Calculated properties

[DFT (r2SCAN)] GaNiRuSc [F-43m]: lowest ω_opt(Γ) (< 0 if imaginary) = 188.9 1/cm
[MACE-MPA-0 (machine-learned potential)] CdMn₂O₆Zr [R3]: C44 = 37.08 GPa, Poisson's ratio ν_H in the Hill approximation = 0.346, polycrystalline longitudinal sound velocity = 6.088 km/s, transverse elastic wave velocity in the polycrystal = 2.951 km/s, Debye temperature derived from elastic moduli = 430.3 K
[HSE06+D3(BJ)] Br₂H₃ITe₃Th₃ [Cm], on the lattice of Th3Se3H3IBr2 (remark: without LO-TO splitting): highest-frequency Γ mode without LO–TO splitting = 1169 1/cm
[GAM] HgMg₃S₄ [P-43m]: static dielectric constant ε_0 = 9.7
[vdW-DF-C09] CaLaRuCu [Amm2]: volume = 22.1 Å³ per atom
[DFT (r2SCAN)] MnCd3Se4 [P-42m], on the lattice of MnHg3Se4: net magnetization = 0.00 μB/atom
[SevenNet-l3i5 (machine-learned potential)] Cd3SeC3 [P-6m2]: ΔH_f = 0.56 eV atom⁻¹
[DFT-PBEsol] CdGeO₃ ilmenite: volume = 11.3 Å³ per atom [observed: CdGeO3 (C2/c): volume = 12.98 Å³/atom (diffraction)]
[DFT (LDA)] Ba₂CaMgSe₆Zn₂ [C2/m]: ΔH_f = -1.55 eV atom⁻¹
[HSE06+D3(BJ)] C₄N₆ [Cmce], at 2 GPa: lowest ω_opt(Γ) (< 0 if imaginary) = 80.18 1/cm
[PBE0] CLiNO [Cmcm]: calculated E_g^dir = 7.083 eV
[hybrid DFT (HSE06)] Ti3W3Ge2Si [P-62m]: mean density of states in a window of roughly ±0.4 eV centred on E_F = 0.498 states/eV per atom, Voigt–Reuss–Hill shear modulus = 94.90 GPa, VRH Young's modulus = 246.5 GPa, C11 = 349.4 GPa, C12 = 172.9 GPa, C13 = 124.9 GPa
[optB88-vdW] Sn3SiGe4 [Amm2]: ΔH_f = 0.09 eV atom⁻¹
[hybrid DFT (HSE06)] Br₆ScSnTl [P312], +1.5% uniaxial strain along [1-100]: calculated E_g^dir = 3.655 eV
[BEEF-vdW] As₂Ga₃InSb₂ [R3m] (remark: doubtful: it includes the strain energy of another functional's geometry): ΔH_f = -0.16 eV atom⁻¹
[MACE-MPA-0 (machine-learned potential)] K2AcLaTe4 [P2/m] (remark: without LO-TO splitting): highest-frequency Γ mode without LO–TO splitting = 128 1/cm